Within DFT-r2SCAN, ThCr2Si2-type Pd₂Sb₂Sr is found to have a crystal density of 7.59 g/cm3, an energy relative to competing phases of 12 meV atom⁻¹, an E_coh per atom of 3.83 eV/atom and a Fermi-level density of states of 0.36 per eV per atom.
Within r²SCAN+D4, AsBr₄GeH₃ (space group P1, #1) is found to have a computed energy gap of 3.16 eV.
BF3 (space group P212121) was studied in DFT-HSE06, where its computed lowest direct bandgap equals 11.00 eV.
Within r²SCAN+rVV10, 6H-BaFFeO₂ is found to have a crystal density of 6.05 g/cm3, an energy relative to competing phases of 32 meV atom⁻¹ and an E_coh per atom of 5.52 eV/atom.
B₂HLiO₄ (space group P1, #1) was studied in r²SCAN0, where its computed energy gap equals 10.30 eV.
Within DFT-PBE, tetragonal BFe₂ (space group I4/mcm, #140) is found to have a formation energy per atom of -0.31 eV/atom. When it is measured, the formation enthalpy is -71.2 kJ/mol (tetragonal).
Ba₂Bi₂O₂S₃ (space group C2/m, #12) was studied in G0W0 with spin-orbit coupling, where its computed energy gap equals 2.15 eV.
MgO₆ReSc (space group P1̄, #2) was studied in r²SCAN+rVV10, where its magnetization M equals 0.00 Bohr magnetons per atom.
Within DFT-HSE06, SrZrO3 (space group Imma) is found to have a volume of 13.8 Å3/atom. In the lab, SrZrO3 (Pnma) shows a volume of 13.79 Å³/atom (diffraction).
Li₃O₃Sc (space group Pm3̄m, #221) was studied in DFT-r2SCAN, where its computed energy gap equals 2.53 eV.
ThCr2Si2-type BaCo2As2 (space group I4/mmm) was studied in DFT-r2SCAN, where its incompressibility equals 70 GPa.
Eu₂IrPd (space group Fm3̄m, #225) was studied in DFT-r2SCAN, where its magnetization M equals 3.29 Bohr magnetons per atom.
BrGeH₃ (space group P2₁/c, #14) was studied in r²SCAN+D4, where its magnetization M equals 0.00 Bohr magnetons per atom.
Within r²SCAN+rVV10, NbMoTe3I (space group P3m1) is found to have a crystal density of 7.23 g/cm3, an energy relative to competing phases of 42 meV atom⁻¹ and an E_coh per atom of 4.05 eV/atom.
Within DFT-HSE06, α-cristobalite GaO₄P is found to have a computed lowest direct bandgap of 6.62 eV. As measured, GaO4P (P3121) has a band gap of 7.1 eV.
gunningite (ZnSO₄·H₂O) was studied in DFT-r2SCAN, where its crystal density equals 3.36 g/cm3, its energy relative to competing phases equals -27 meV atom⁻¹ and its E_coh per atom equals 4.02 eV/atom. As measured, it has a density of 3.2 g/cm³ (monoclinic).
Within DFT-r2SCAN, AsGe₂IrSr (space group I4mm, #107) is found to have a formation energy per atom of -0.66 eV/atom.
TlSbTeSe (space group P21/c) was studied in DFT-r2SCAN, where its crystal density equals 6.82 g/cm3, its energy relative to competing phases equals 26 meV atom⁻¹ and its E_coh per atom equals 2.66 eV/atom.
Within r²SCANh, KNaNb₂O₆ (space group R3, #146) is found to have a volume of 13.9 Å3/atom.
As₂Mn₆Se₃ (space group R3m, #160) was studied in r²SCAN+rVV10, where its volume equals 19.0 Å3/atom.
TlLuF6 (space group P-6) (gap: HSE06, wavelength: 589, thickness: 500) was studied in r²SCAN+rVV10 with independent particles and HSE06's gap, where absorption reaches 1 per μm, where its optical absorption edge taken at α = 1 μm⁻¹ equals 5.60 eV.
CoNaP (space group P4/nmm, #129) was studied in DFT-r2SCAN, where its largest atomic magnetic moment equals 0.58 Bohr magnetons, its J_s equals 0.14 T, its spin polarization ratio at the Fermi energy (absolute value) equals 50 % and its ferromagnetic stabilization energy relative to the lowest competing magnetic order equals 1 meV per magnetic atom.
ordered Ga₀.₅Al₀.₅P (space group P4̄m2, #115) was studied in r²SCAN+rVV10, where its crystal density equals 3.25 g/cm3, its energy relative to competing phases equals 4 meV atom⁻¹ and its E_coh per atom equals 4.08 eV/atom.
CeO₉Ta₃ (space group Pmmm, #47) was studied in DFT-r2SCAN, where its formation energy per atom equals -3.29 eV/atom.
Within DFT-r2SCAN, CCaO₃ (space group Pna2₁, #33) is found to have a magnetization M of 0.00 Bohr magnetons per atom.
Within DFT-r2SCAN, rutile O₂V (space group P4₂/mnm, #136) is found to have an incompressibility of 242 GPa. Experimentally, O2V (monoclinic M1, P21/c) has a bulk modulus of 213 GPa (300 K, high-pressure powder XRD).
BiGdO₆Ra₂ (space group P4/mmm, #123) was studied in DFT-r2SCAN (remark: the crystal is unstable), where its energy cost of O₂ loss equals 2.48 eV per molecule.
CuF₈Mn₂Na (space group P1̄, #2) was studied in DFT-r2SCAN, where its computed energy gap equals 0.65 eV.
CoNi₂Pt (space group P4/mmm, #123) was studied in DFT-r2SCAN, where its magnetization M equals 1.01 Bohr magnetons per atom.
Within DFT-r2SCAN, Rb4Au3Sb2 (space group P-3m1) is found to have a crystal density of 5.77 g/cm3 and an E_coh per atom of 2.50 eV/atom.
Within evGW0 from PBE, rhombohedral Bi₂Se₃ (space group R3̄m, #166) is found to have an evGW0 direct band gap of 0.81 eV. In experiments on it, the band gap is 0.28 eV (tetradymite type).
Within DFT-r2SCAN, CsO₃Os (space group P6̄m2, #187) is found to have a magnetization M of 0.00 Bohr magnetons per atom.